| Crystal | Space group | System | Functional | Result | measured |
|---|---|---|---|---|---|
| BiSbSeTe2 | - | sheet | r2SCAN meta-GGA | ionization energy 5.34 eV | - |
| orthorhombic MoOS | Cmmm, #65 | (100) facet, 10.4 Å thick layer | DFT (PBE) | D(E) averaged from about 0.2 eV below to about 0.2 eV above EF 0.667 states/eV per atom | - |
| triclinic BiSb3SeTe5 | P1, #1 | I_{Te} (next to 1 Bi and 5 Sb), 1 in every 15 substituted | DFT (PBEsol) | cell length a 4.271 Å; b-axis lattice constant 7.457 Å; cell length c 10.21 Å; avg. dopant–NN distance (6 neighbors) 3.284 Å; relative variation of the volume per atom 1.074 % | - |
| MgCdSTe | R3m | (11-20) surface, 4.3 Å film | r2SCAN meta-GGA | ionization energy 6.26 eV | - |
| Na2HgO2 | - | (110)-cut slab, thickness of about 7 Å, with substitution of the outermost Hg by Pb | DFT (PBE) | ionization energy 4.36 eV | - |
| monoclinic CoC2N2S2 | C2/m, #12 | 2D slab, 1-layer slab | HSEsol | calculated electronic band gap 1.78 eV | bulk CoC2N2S2 (C2/m): band gap = 3.2 eV (powder, diffuse reflectance) |
| Sn (tin) | - | (001)-cut slab, thickness of about 9 Å, with substitution of the outermost Sn by Si | WC | calculated electronic band gap 0.00 eV | - |
| tetragonal ordered W0.5Mo0.5Ge0.5Si1.5 | P4mm, #99 | - | r2SCAN+rVV10 | D(E) averaged from about 0.4 eV below to about 0.4 eV above EF 0.127 states/eV per atom | - |